Formula, Symmetry, Case, experimental value, Method, Remark, Result
Mo3PtB4, Pmmm, under uniaxial strain of +1.5% in the [100] direction, -, GGA-PBEsol, doubtful: two programs disagree under PBEsol, k at 589 nm 3.626; k at 193 nm 2.145
PbOsF6, R-3m, -, -, GGA-PBEsol, "doubtful: the average over energy may be far from the value at the Fermi level itself, and can even change the other way", N(E) within ~0.2 eV of E_F 0.829 states/eV per atom
YRhC, P42/mmc, on the lattice of YCoC, -, LDA, -, N(E) within ~0.2 eV of E_F 0.479 states/eV per atom
Cs2TaOBr5, I4mm, at 1.5 gigapascals, -, GGA-PBEsol, -, V/N 30 Å^3/atom
ScHfTi5Nb, Amm2, -, -, MACE-MPA-0 (machine-learned potential), -, G_Hill 24.40 GPa; VRH Young's modulus 68.34 GPa; Poisson's ratio (Hill) 0.401; polycrystalline P-wave velocity 4.860 km s⁻¹; shear sound speed (polycrystalline) 1.980 km s⁻¹; Debye temperature derived from elastic moduli 252.2 K
OsRhPtNi, Pmmm, fixed FeRhPtNi cell, -, LDA, -, magnetic moment per atom 0.0 μB/atom
Si7C, Pm, at 7.5 GPa, -, HSE, -, computed band gap 0.0 eV
LaNi4Si, Cmmm, -, -, r²SCAN, -, mass density 7.876 g cm⁻³; mean nearest-neighbour distance 2.461 Å; a-axis lattice constant 5.213 Å; b-axis length 8.206 Å; lattice constant c 3.960 Å; ⟨d⟩ from the Si site to its 8 NNs 2.398 Å
GeSiC2, R3m, at 1.5 gigapascals, -, r2SCAN+rVV10, -, a-axis lattice constant 2.896 Å; lattice constant c 39.00 Å; mass density 4.388 g cm⁻³; mean nearest-neighbour distance 1.837 Å; shortest C–X distance (X in the first shell) 1.503 Å; maximum distance from C to its first-shell neighbors 1.874 Å
Cu2FeAlO4, P-3m1, under biaxial strain of +1% in the (10-10) plane, -, GGA-PBEsol, -, lattice constant c 11.49 Å; mass density 5.742 g cm⁻³; mean nearest-neighbour distance 1.872 Å; shortest Fe–X distance (X in the first shell) 1.924 Å; maximum distance from Fe to its first-shell neighbors 1.928 Å; strain along the (10-10) plane normal -1.051 %
PtNi3Si2, P-6m2, at 4.5 gigapascals, -, GGA-PBEsol, -, V/N 12 Å^3/atom
Hf4N, Cmce, at 5 GPa, -, r²SCAN, -, N(E) within ~0.2 eV of E_F 0.485 states/eV per atom
manganese disilicide, Fm-3m, -, -, r²SCAN, -, magnetic moment per atom 0.7 μB/atom
2H-tungsten(IV) telluride, -, +1.5% axial strain along [11-20] at fixed cross-section, -, MN12-SX, doubtful, strong optical absorption onset E_onset at 10 μm⁻¹ 1.609 eV
NiWSe4, P2/c, -, -, SevenNet-l3i5 (machine-learned potential), -, V/N 19 Å^3/atom
MoWCr10, P-1, -, -, HSE, -, N(E) within ~0.4 eV of E_F 0.449 states/eV per atom
Hf4NiPd7Sn4, P-43m, -, -, r2SCAN+rVV10, -, formation energy per atom -0.7 eV per atom
Bi3AlO6, R3, at 9 gigapascals, -, GGA-PBEsol, -, reciprocal of the direction-averaged inverse hole effective mass 1.198 m0
tungsten hemicarbide, Pnma, -, W2C (hexagonal): formation enthalpy -26.4 kJ/mol (298 K), AM05, doubtful: it includes the strain energy of another functional's geometry, formation energy per atom -0.1 eV per atom
SnZn4S3Se2, Imm2, -, -, RS-DDH, -, computed band gap 1.6 eV
ScGeBiTe4, -, "atomically thin sheet, +1.5% equibiaxial in-plane strain", -, HSE, -, mean nearest-neighbour distance 2.967 Å; thickness excluding van der Waals radii 10.47 Å; shortest Te–X distance (X in the first shell) 2.862 Å; maximum distance from Te to its first-shell neighbors 3.264 Å
AgGaP2Se6, P-31c, -, volume 23.44 Å³/atom (diffraction), r2SCAN+D3(BJ), -, V/N 23 Å^3/atom
Au6InSn, Pmmm, -, -, r²SCAN, -, N(E) within ~0.4 eV of E_F 0.322 states/eV per atom; energy relative to the ordered I4/mmm structure 1.074 meV atom⁻¹
Sr2HfNbSe6, P4/mmm, -, -, r2SCAN+rVV10, -, N(E) within ~0.2 eV of E_F 0.271 states/eV per atom